DFT results

Crystal & Functional & Volume [Å³/atom] & experiment \\
\hline
umangite (Cu$_3$Se$_2$) & DFT (r2SCAN) & 17.3 & volume 17.56 Å³/atom (diffraction) \\